DFT results

We ran DFT-PBE on BeGeAs2 [R3m] and found that its theoretical band-gap energy is 0.00 eV.
We ran HSE06@PBE on chalcopyrite MgSiP2 and found that its theoretical band-gap energy is 1.93 eV. Measurements on it find a band gap of 2.34 eV (chalcopyrite, UV-vis-NIR transmittance).
When Ti2CSi [No. 31] is calculated with r2SCAN+rVV10, the theoretical band-gap energy is 0.00 eV.
When the ordered In0.5Ga0.5As (010) surface [No. 8] (film 6.2 angstroms in thickness) is calculated with DFT-PBE, the theoretical band-gap energy is 0.37 eV. When In0.5Ga0.5As (alloy) is measured, the band gap is 0.8 eV (polycrystal, 100 K, direct, n = 5e16 to 2.5e18 cm-3, photoconductivity).
We ran DFT-PBE on the ordered Ge0.5Si0.5O2 (001) surface [No. 4] (film 7.1 angstroms in thickness) and found that its theoretical band-gap energy is 2.73 eV.
We ran HSE06@PBE on the rhombohedral LiNbO3 (11-20) surface [No. 161] (film 10.3 angstroms in thickness) and found that its theoretical band-gap energy is 5.05 eV. Experimentally, bulk LiNbO3 (R3c) has a band gap of 4.0 eV (approximate).
We ran DFT-PBEsol on Ta4C3N [Fmm2] and found that its theoretical band-gap energy is 0.00 eV.
We ran DFT-HSE06 on the Ag2LiCl2Br (11-20) surface [No. 156] (film 5.8 angstroms in thickness) and found that its theoretical band-gap energy is 3.23 eV.